crystal, symmetry, case, observed, functional, remark, result
Sb2Te3, R-3m, "2D form, 1 layer thick", -, DFT-LDA, -, EA 4.44 eV
SnCSi(11-20), P3m1, film thickness 3.6 Å, -, r²SCAN+rVV10, -, ionization potential 5.30 eV
Li3La3Si4 (lithium lanthanum silicide), Amm2, -, -, MACE-MPA-0 (machine-learned potential), -, ΔHf -0.24 eV atom⁻¹
N-phase NaNbO3(11-20), -, film thickness 11.0 Å, -, GGA-PBEsol, -, ionization potential 6.49 eV
Cs2Te, Pnma, -, formation enthalpy -361.42 kJ/mol (solution calorimetry), PET-MAD-S 1.6 (machine-learned potential), -, ΔHf -1.25 eV atom⁻¹
RbAsF6, R-3, "(11-20) surface, 11.4 Å film", -, r²SCAN, -, surface energy γ 0.12 J m-2
ZnAl2O4 spinel, Fd-3m, -, -, HSE06+D3(BJ), -, calculated band gap 6.23 eV
B2NAs, Cm, -, -, GGA-PBEsol, -, atomic volume 9.5 Å³ per atom
Li4PH, C2/c, "C substituting for P, 1 in 4", -, SCAN, -, calculated highest occupied to lowest unoccupied eigenvalue gap 0.635 eV
SnGe6Si, P3m1, "B substituting for Si, 1 in 4", -, GGA-PBEsol, doubtful, N(E) within ~0.4 eV of EF 0.092 states/eV per atom
HfTiCl8 (hafnium titanium chloride), P2, -, -, r²SCAN+rVV10, -, ΔHf -2.03 eV atom⁻¹
GaAlO3 (gallium aluminum oxide), R3c, "neutral gallium on the aluminum site (Ga_{Al}), 40-atom cell, chemical potentials of the pure elements", -, GGA-PBE, doubtful: it includes the strain energy of another functional's geometry, E_form 3.20 eV
Pd4Pt2Si3 (palladium platinum silicide), Amm2, -, -, r²SCAN, -, N(E) within ~0.4 eV of EF 0.188 states/eV per atom
CsTaTe3 (cesium tantalum telluride), P6_3/mmc, "(10-10) face, film thickness 20.7 Å", -, GGA-PBEsol, -, E_vac − EF 3.76 eV
InAl2P3 (indium aluminum phosphide), P3m1, "(11-20) face, film thickness 7.9 Å", -, HSE06@PBE, -, EA 3.96 eV
Ge4TeS3, -, 2D form, -, SCAN, doubtful: it includes the strain energy of another functional's geometry, ΔHf -0.12 eV atom⁻¹
GeS, -, "As substituting for S in a sheet, 1 in 16", -, GGA-PBE, -, energy of substitution 1.55 eV
C15 CaAl2, -, "neutral carbon at an interstitial site (C_{i}), 24-atom supercell, Al-rich conditions", -, rSCAN, doubtful: it includes the strain energy of another functional's geometry, E_form 1.44 eV
WN2 (tungsten nitride), P6_3/mmc, "(11-20) face, film thickness 4.4 Å", -, GGA-PBEsol, -, calculated band gap 0.00 eV
D023 ZrAl3, -, -, "formation enthalpy -206.4 kJ/mol, or -0.5348 eV/atom (D023 tetragonal (tI16), 298 K, solution calorimetry in liquid Al)", GGA-PBE, doubtful: it includes the strain energy of another functional's geometry, ΔHf -0.49 eV atom⁻¹
intermetallic CoNiCu(11-20), P3m1, film thickness 4.9 Å, -, GGA-PBEsol, -, E_vac − EF 4.54 eV
MoSeTe, P-6m2, "W substituting for Mo (next to 6 Te), 1 in 8", -, PBE+D3(BJ), -, unit-cell edge length a 3.380 Å; lattice parameter c 13.18 Å; average bond length at the dopant site (6 nearest neighbors) 2.700 Å; relative variation of the volume per atom 0.068 %
ZrSb (zirconium antimonide), -, "slab cut parallel to the (001) plane, thickness ~8 Å, As replacing the outermost Sb atoms", -, r²SCAN, -, N(E) within ~0.2 eV of EF 0.471 states/eV per atom
SrPdZnSi2 (strontium palladium zinc silicide), I-4m2, "(100) face, film thickness 6.4 Å", -, GGA-PBE, -, mean NN distance 2.585 Å; vertical distance between the film's topmost and bottommost nuclei 4.612 Å; smallest interatomic separation 2.383 Å